When alpha-indium monochloride (space group P2_13) is calculated with BEEF-vdW, with its ensemble's spread, the enthalpy of formation is -1.02 eV atom⁻¹. In the lab, InCl (P213) shows a formation enthalpy of -44.5 kcal/mol (298 K). We ran r²SCAN+D3 on hexagonal Laves phase CaMg2 and found that its volume is 27.6 Å^3/atom. Experimentally, it has a volume of 28.62 Å³/atom (diffraction). We ran SCAN on orthorhombic silver(I) chromate and found that its volume is 13.6 Å^3/atom. In experiments on it, the volume is 13.99 Å³/atom (diffraction). When CaBi2 intermetallic (space group Cmcm) is calculated with OFR2, the enthalpy of formation is -0.57 eV atom⁻¹. We ran revTPSS on cubic potassium tantalum oxide and found that its calculated minimum direct band gap is 2.84 eV. Measurements on KTaO3 (Pm-3m) find a smallest direct gap of 4.15 eV (295 K, spectroscopic ellipsometry). When marcasite FeTe2 (space group Pnnm) is calculated with MS2, the enthalpy of formation is -0.33 eV atom⁻¹. When FeTe2 (Pnnm) is measured, the formation enthalpy is -17.3 kcal/mol, or -0.25 eV/atom (ε, 298 K). We ran MS2 on Os2Si3 (space group Pbcn) and found that its lattice parameter a is 11.122 Å, its b-axis length is 8.965 Å and its c-axis lattice parameter is 5.571 Å. In the lab, it shows a = 11.094, b = 8.927, c = 5.551 Å (diffraction, on the paper's own axes). We ran DFT-HSE06 on alpha-Sn (space group Fd-3m) and found that its lattice parameter a is 6.558 Å. When Sn (Fd-3m) is measured, a = 6.46 Å (α).